wurtzite-stannite Cu2CdGeS4 (Pmn21): calculated and measured properties

Highest zone-center phonon (calculated without LO-TO splitting). Calculations give 401 cm⁻¹ with r²SCANh, 394 cm⁻¹ with r²SCAN+rVV10 and 388 cm⁻¹ with DFT (r2SCAN). Measurements give 388 cm⁻¹ (powder, 295 K, micro-Raman).

Band gap. Calculations give 0.68 eV with r²SCAN's gap plus its shift to 300 K, by r²SCAN's harmonic phonons, and in part a learned potential's expansion of a structure that it relaxed and DFT didn't, on the r²SCAN structure, 0.38 eV with DFT (LDA), 1.49 eV with r²SCANh, on the r²SCAN structure, 4.57 eV with CAM-B3LYP, 2.34 eV with PBE0, on the r²SCAN structure, 1.06 eV with LAK, on the r²SCAN structure, 0.81 eV with DFT (r2SCAN), 2.39 eV with PBE0, 0.35 eV with vdW-DF3-opt2, 1.68 eV with hybrid DFT (HSE06), 1.49 eV with mTASK, on the r²SCAN structure, 2.22 eV with HISS, on the r²SCAN structure, 1.68 eV with DD-r²SCANH with spin-orbit coupling, on the r²SCAN structure and 0.43 eV with DFT-PBEsol. Experiment gives 2.04 eV (powder, external quantum efficiency edge), 2.05 eV (orthorhombic) and 2.0 eV (wurtz-stannite, 300 K, average or recommended value).

Hole mobility at 300 K. Calculations give 40 cm²/(V s) with AMSET without the carriers' screening of phonons (r²SCAN's bands fitted to HSE06's, with spin-orbit coupling). In the lab it is 15 cm²/(V s) (single crystal, 290 K, Hall mobility, Hall effect).

Density. Calculations give 4.68 g/cm³ with r²SCAN+D4, 4.71 g/cm³ with HSEsol, 4.62 g/cm³ with r²SCANh, 4.62 g/cm³ with DFT (r2SCAN), 4.48 g/cm³ with DFT-PBE, 4.68 g/cm³ with r²SCAN+rVV10, 4.74 g/cm³ with HSE06+D3 and 4.54 g/cm³ with hybrid DFT (HSE06). Experiment gives 4.6 g/cm³ (orthorhombic, calculated from X-ray cell), 4.595 g/cm³ (wurtz-stannite, 300 K, X-ray) and 4.6067 g/cm³ (orthorhombic, from X-ray cell).

Volume. Calculations give 18.73 Å³/atom with DFT (LDA), 19.37 Å³/atom with DFT-PBEsol, 20.39 Å³/atom with DFT-PBE, 19.79 Å³/atom with DFT (r2SCAN), 19.46 Å³/atom with r²SCAN+D3, 20.1 Å³/atom with PBE0, 20.15 Å³/atom with hybrid DFT (HSE06), 20.97 Å³/atom with revPBE, 19.98 Å³/atom with r²SCAN-L, 19.34 Å³/atom with PET-OMAD-S (machine-learned potential), 19.6 Å³/atom with vdW-DF-cx, 19.53 Å³/atom with r²SCAN+rVV10, 19.78 Å³/atom with r²SCANh and 20.35 Å³/atom with optB88-vdW. In the lab it is 19.85 Å³/atom (diffraction).